Calculated properties

Formula & Symmetry & Case & Functional & Result & experimental value \\
\hline
Pt2Se3Te & P3m1 & +1% uniaxial strain along [1-100] & optB88-vdW & volume per atom 23.1 Å³ per atom & - \\
W$_2$NbSi$_6$ & Fmmm & - & PBEsol & Debye characteristic temperature from elastic data 615.8 K & - \\
inverse spinel magnesium orthotitanate & Imma & - & HSE06 & calculated minimum vertical band gap 4.389 eV & - \\
calcium pyrovanadate (Ca$_2$V$_2$O$_7$) & C2/m & - & LAK & calculated energy band gap 3.69 eV & Ca2V2O7 (P-1): band gap = 2.67 eV (powder, UV-visible absorption edge) \\